Simulation summary

When K2Ca(CO3)2 (R-3m, rhombohedral) is calculated with DFT (LDA), the average volume per atom is 13 Å³/atom. In the lab, K2Ca(CO3)2 (R-3m) shows a volume of 13.83 Å³/atom (diffraction).
When pyrochlore La2Hf2O7 (Fd-3m) is calculated with r²SCAN+D3, the highest Γ-point phonon frequency including LO-TO splitting is 762 1/cm.
We ran rVV10 on Bi12SiO20 (I23) and found that its average volume per atom is 16 Å³/atom. In the lab, it shows a volume of 15.63 Å³/atom (diffraction).
We ran HLE17 on chalcopyrite CuInTe2 (at the r2SCAN+rVV10 geometry) and found that its calculated E_g is 0.5 eV. As measured, it has a band gap of 1.06 eV.
We ran HSE06+D3 on Bi2O2Se (I4/mmm, tetragonal) and found that its length of lattice vector a is 3.832 Å and its c-axis lattice parameter is 11.981 Å. In the lab, it shows a = 3.886, c = 12.207 Å (high-resolution X-ray diffraction).
When Ga4SnS7 (Pc) is calculated with DFT-PBEsol, the length of lattice vector a is 7.232 Å, the cell parameter along the b axis is 6.354 Å, the c-axis lattice parameter is 12.407 Å and the β is 106.64 °. In the lab, Ga4SnS7 (Pc) shows a = 7.269, b = 6.361, c = 12.408 Å (293 K, X-ray diffraction, on the paper's own axes).
When kyawthuite (BiSbO4) is calculated with r²SCAN, corrected for spin-orbit coupling, the calculated E_g is 3.2 eV.
We ran DFT (r2SCAN) on AgBiP2S6 (P-1, triclinic) (remark: it relaxed far from the starting structure) and found that its ΔE_f is -0.3 eV per atom.
When LiCu3TiS4 (P-43m) is calculated with DFT (r2SCAN), the average volume per atom is 18 Å³/atom.
When GaMo4S8 (F-43m, cubic) is calculated with OFR2, the average volume per atom is 18 Å³/atom. Experimentally, GaMo4S8 (F-43m) has a volume of 17.77 Å³/atom (diffraction).
When sphalerite-type CuF is calculated with DFT-PBEsol, the ΔE_f is -0.7 eV per atom.
When A-type La2O3 is calculated with vdW-DF3-opt2, the average volume per atom is 16 Å³/atom. Experiment gives La2O3 (Ia-3) a volume of 18.62 Å³/atom (diffraction).